CsFeMo2O8 (P-3m1): theory against experiment

Lattice constant a: calculated: r²SCAN 5.72 Å; PBE+U 5.768 Å | measured: 5.605 Å (single crystal, single-crystal X-ray diffraction)
Lattice constant c: calculated: PBE+U 8.312 Å; r²SCAN 7.992 Å | measured: 8.012 Å (single crystal, single-crystal X-ray diffraction)